When MgCdZn3O5 (R3m) is calculated with MACE-MPA-0+D3(BJ) (machine-learned potential), the formation energy is -1.7 eV atom⁻¹.

When Au2Ag3In5Sn2 (Cm) (-1% biaxial strain in the (001) plane) is calculated with DFT (PBEsol), the density of states within about 0.4 eV of the Fermi energy is 0.366 states/eV per atom.

When Mn3Sn (P63/mmc) is calculated with DFT (PBEsol), the volume is 13 Å³/atom.

We ran Stillinger-Weber (force field) on ordered HgS0.75Se0.25 (Pm) and found that its volume is 26 Å³/atom.

We ran DFT (r2SCAN) on BaSnO2 (P4mm) (-2.25% biaxial strain in the (001) plane, other dimensions held) and found that its ΔE vs. the undeformed cell is 12.61 meV per atom and its mean in-plane normal stress in the tension-positive convention is -4.867 GPa.

We ran DFT (PBEsol) on CdZnTe2 (R3m) and found that its theoretical minimum direct band gap is 0.528 eV.

When PtMoTe4 (P-6m2) (+2% biaxial strain in the (0001) plane, other dimensions held) is calculated with DFT (PBE), the density of states within about 0.2 eV of the Fermi energy is 0.531 states/eV per atom.

We ran SCAN on ordered In0.5Sc0.5N (P3m1) and found that its theoretical E_g is 1.8 eV.

We ran PET-OMat-S (machine-learned potential) on TiCu2Al (P4mm) and found that its formation energy is -0.2 eV atom⁻¹.

We ran PBE+D4 on InBSb2 (P-4m2) (+3% biaxial strain in the (100) plane, other dimensions held) and found that its density of states within about 0.2 eV of the Fermi energy is 0.177 states/eV per atom, its mean Fermi speed is 4.635 10⁵ m/s, its ΔE vs. the undeformed cell is 20.14 meV per atom and its mean in-plane normal stress in the tension-positive convention is 3.734 GPa.

We ran DFT (PBEsol) on Ga3PAs2 (Cm) (+2% uniaxial strain along [010]) and found that its theoretical E_g is 0.4 eV.

We ran r2SCAN+rVV10 on 2H-MoTe2 (P63/mmc) (+3.6% uniaxial strain along [1-100]) and found that its hole conductivity effective mass (directional harmonic mean) is 1.190 mₑ, its ΔE vs. the undeformed cell is 11.43 meV per atom and its stress along the uniaxial loading direction (positive for tension) is 3.875 GPa.

When Li6ZnO4 (P42/nmc) (+1.5% biaxial strain in the (001) plane) is calculated with RPBE, the theoretical E_g is 3.3 eV.

When an atomically thin sheet of ordered AlSe0.5S0.5 is calculated with PBE0@PBE (remark: doubtful), the ionization potential (IP) is 6.9 eV.

Experiment gives unstrained PbTe (rocksalt, Fm-3m) a smallest direct gap of 0.32 eV (300 K). We ran PBE0@PBE on rock-salt lead telluride (Fm-3m) (-0.5% biaxial strain in the (110) plane) and found that its theoretical minimum direct band gap is 1.644 eV.

When unstrained Zr4Al3 (P6/mmm) is measured, the band gap is 0 eV (metallic, no gap). When Zr4Al3 (P6/mmm) (+2.4% biaxial strain in the (0001) plane, other dimensions held) is calculated with DFT (PBEsol), the theoretical E_g is 0.0 eV.

When ordered Cs0.5K0.5F (P4/mmm) (on the lattice of CsRbF2) is calculated with PET-MAD-S 1.6 (machine-learned potential) (remark: without LO-TO splitting), the highest Γ-point phonon frequency is 193 cm-1.

When Ga3AsSb2 (I-4m2) is calculated with revPBE, the volume is 29 Å³/atom.

When Au4SnSb (R3) is calculated with DFT (PBE), the volume is 21 Å³/atom.

We ran DFT (PBE) on ordered W0.5Mo0.5N (Pmm2) (+3% biaxial strain in the (001) plane, other dimensions held) and found that its average nearest-neighbor distance is 2.213 Å, its shortest N–neighbor distance in the first coordination shell is 2.177 Å and its largest N–ligand distance in the first coordination shell is 2.280 Å.

We ran DFT (r2SCAN) on Fe2Ni5 (R-3m) (-0.75% biaxial strain in the (11-20) plane) and found that its density of states within about 0.2 eV of the Fermi energy is 0.979 states/eV per atom, its degree of spin polarisation around E_F is -72.11 % and its maximum local spin moment is 2.779 Bohr magnetons.

When Tl2ClBr (Imma) is calculated with TPSS (remark: doubtful: it includes the strain energy of another functional's geometry), the energy difference ΔE with respect to the R-3m ordered configuration is 2.972 meV per atom.

When an atomically thin sheet of phosphorus triiodide (PI3) is calculated with hybrid DFT (HSE06), the theoretical minimum direct band gap is 2.729 eV.

When unstrained MgO (Fm-3m) is measured, the volume is 9.33 Å³/atom (298 K, diffraction). When magnesium oxide (MgO) (R-3m) (+0.5% biaxial strain in the (0001) plane) is calculated with rigid-ion Morse (force field), the volume is 10 Å³/atom.

When AlB3N2P2 (Pmm2) is calculated with rev-vdW-DF2, the unit-cell parameter a is 3.057 Å, the b is 6.382 Å, the c lattice constant is 5.348 Å, the theoretical density is 2.377 g/cm3 and the average nearest-neighbor distance is 1.609 Å.

When Sc3AlO6 (Cm) is calculated with DFT (PBE), the CBM effective mass is 1.50 mₑ.

We ran TPSS on ordered Si2.5Ge0.5C2 (P3m1) (remark: doubtful: it includes the strain energy of another functional's geometry) and found that its formation energy is -0.1 eV atom⁻¹.

We ran PBE+D3(BJ) on ordered In0.25Ga0.75S (P3m1) and found that its theoretical minimum direct band gap is 1.288 eV.

We ran DFT (PBEsol) on Zr4VN5 (R-3m) and found that its formation energy is -1.8 eV atom⁻¹.

We ran DFT (PBEsol) on K2TaNbO6 (Amm2) (-1.5% biaxial strain in the (001) plane) and found that its volume is 13 Å³/atom.

In the lab, AgBr (Fm-3m) shows a volume of 24.04 Å³/atom (diffraction). We ran GFN1-xTB (tight binding) on rock-salt silver bromide (Fm-3m) and found that its volume is 25 Å³/atom.

We ran DFT (PBEsol) on Ca3Mn2O7 (Cmc21) (+3% uniaxial strain along [001], other dimensions held) and found that its CBM effective mass is 1.38 mₑ.